DFT results

At the EAM (force field) level, B2 nickel monoaluminide (+0.75% biaxial strain in the (001) plane) shows a strain-induced change in total energy of 0.489 meV per atom and a half-trace of the in-plane stress tensor (compression negative) of 0.936 GPa. At the PBE level, L12 Co$_3$Nb [#221] (-2% biaxial strain in the (001) plane) shows a theoretical density of 9.567 g/cm^3, a mean NN distance of 2.515 Å, a minimum first-shell coordination distance d$_{min}$ of Co of 2.515 Å, a distance from cobalt to the furthest atom in its first coordination sphere of 2.566 Å and a (001) out-of-plane strain of 1.936 %. According to LDA, Mo$_4$STe$_7$ [#6] has a formation energy per atom of -0.30 eV atom⁻¹. At the LDA level, the gallium aluminum antimonide GaAlSb$_2$ [#156] shows a calculated electronic band gap of 0.17 eV. At the LDA level, SnGeSeTe [R3m] (+1% biaxial strain in the (11-20) plane) (remark: doubtful) shows a m$_h$* (harmonic average over directions) of 0.158 m_e. At the r2SCAN level, the mercury zinc sulfide HgZnS$_2$ [#8] (+1.5% uniaxial strain along [010]) shows a V/N of 22.8 Å3/atom. At the PBE level, LaScO3 [P3m1] shows a calculated electronic band gap of 3.64 eV. As measured, LaScO3 (Pnma) has a band gap of 6.0 eV (onset of optical conductivity). At the r²SCAN+D3(BJ)-ATM level, zincite (zinc oxide) (-1.6% uniaxial strain along [1-100]) shows a calculated electronic band gap of 1.22 eV. Experiment gives unstrained ZnO (wurtzite, P63mc) a band gap of 3.37 eV. At the PET-OMAD-S (machine-learned potential) level, ScYN2 [P2/m] shows a lowest Γ-point phonon frequency excluding acoustic modes (imaginary reported as negative) of 121.9 cm^-1. At the SevenNet-l3i5 (machine-learned potential) level, the Al-Mo-Co compound AlMoCo$_6$ [#187] shows a formation energy per atom of -0.17 eV atom⁻¹. According to PBE, the yttrium gallium nitride YGaN$_2$ [#156] (+2.4% biaxial strain in the (0001) plane) (remark: doubtful) has a mean electronic dielectric constant ε$_∞$ of 7.748. According to PET-MAD-S 1.6+D3(BJ) (machine-learned potential), the calcium zinc phosphide CaZn$_2$P$_2$ [#164] (-1% uniaxial strain along [0001]) has a V/N of 18.5 Å3/atom. As measured, unstrained CaZn2P2 (P-3m1) has a volume of 19.31 Å³/atom (diffraction).